DFT results

With PBEsol, we obtain for AuGaSeTe (Cc) a mean atomic volume of 26.7 Å3/atom.
With HSE06@PBE, we obtain for Cs₂PbF₆ (Fm3̄m) (at 2 GPa) a computed lowest direct bandgap of 5.747 eV.
Calculations on AuInAsI (P3m1) with rSCAN yield a DOS within ~0.2 eV of E_F of 0.511 states/eV per atom and an average electron speed at the Fermi level of 4.975 10⁵ m/s.
In experiments on GaF3 (R-3c), the volume is 11.77 Å³/atom (293 K, diffraction). Calculations on alpha-GaF₃ with r2SCAN yield a mean atomic volume of 11.5 Å3/atom.
As measured, WMoS2Se2 (alloy, P63/mmc) has an optical gap of 1.74 eV (nanostructure, UV-Vis absorbance). Calculations on WMoS₂Se₂ (P3m1) (-4.5% (0001) biaxial strain, out-of-plane dimension fixed) with HSE06 yield a computed lowest direct bandgap of 2.150 eV.
With r2SCAN+rVV10, we obtain for CuInSi (I4mm) (remark: doubtful: it includes the strain energy of another functional's geometry) an enthalpy of formation of 0.32 eV atom⁻¹.
Calculations on Mg₃ZnGe₂O₈ (R3̄m) with mBJ yield a CBM effective mass of 0.39 m₀.
Experimentally, SiC (F-43m) has a volume of 10.35 Å³/atom (diffraction). With SCAN, we obtain for 3C-SiC (F-43m) a mean atomic volume of 10.4 Å3/atom.
Calculations on WMoS₄ (R3m) (+2% strain applied along the [112̄0] axis) with PBE+D3(BJ) yield a mean atomic volume of 17.5 Å3/atom.
As measured, LaPd5 (P6/mmm) has a = 5.3, c = 4.431 Å (diffraction). With r2SCAN, we obtain for LaPd₅ (P6/mmm) a lattice parameter a of 5.348 Å, a unit-cell edge length c of 4.475 Å, a mass per unit volume of 10.05 g/cm^3, an avg. NN distance r_NN of 2.758 Å, a minimum distance from Pd to its nearest neighbors of 2.674 Å and a first-shell Pd bond distance (max.) of 2.718 Å.
With GFN1-xTB (tight binding), we obtain for In₂Ga₂As₃P (P3m1) (+2% (101̄0) biaxial strain) a mean atomic volume of 25.4 Å3/atom.
With PBE+D3(BJ), we obtain for TiS2 (P-3m1) (-3% biaxial strain in the (0001) plane) a DOS within ~0.2 eV of E_F of 0.227 states/eV per atom, an average electron speed at the Fermi level of 4.183 10⁵ m/s, an energy relative to the unstrained structure of 19.80 meV atom⁻¹ and a mean in-plane stress σ_∥ (positive = tensile) of -5.600 GPa.
Calculations on RbScO₂ (P6₃/mmc) (-4.5% (0001) biaxial strain, out-of-plane dimension fixed) with HSEsol yield a computed bandgap energy of 4.96 eV.
Calculations on Pb₂ScNbO₆ (Pmm2) with LDA yield an enthalpy of formation of -2.62 eV atom⁻¹.
Calculations on Ti2V6AgO13 (P1) with r2SCAN yield a computed lowest unoccupied minus highest occupied band energy on the Brillouin-zone sampling grid (can exceed the band gap, 0 if smaller than 0.1 eV) of 0.35 eV.
Calculations on Sn₃Ge₃As₈ (R3̄m) (at 0.5 GPa) with r2SCAN yield a mean atomic volume of 24.4 Å3/atom.